Computed values

Ga3BIn [No. 221] by DFT-r2SCAN -> mean density of states in a window of roughly ±0.2 eV centred on E_F 0.442 states/eV per atom
AlB2-type HfB2 by DFT-PBEsol -> mean density of states in a window of roughly ±0.2 eV centred on E_F 0.098 states/eV per atom, G_VRH 257.5 GPa, Young's modulus E in the Hill approximation 584.0 GPa, elastic tensor component C11 626.8 GPa, elastic tensor component C12 67.28 GPa, elastic tensor component C13 133.6 GPa; vs expt.: shear modulus = 228 GPa, Young's modulus = 500 GPa (polycrystal)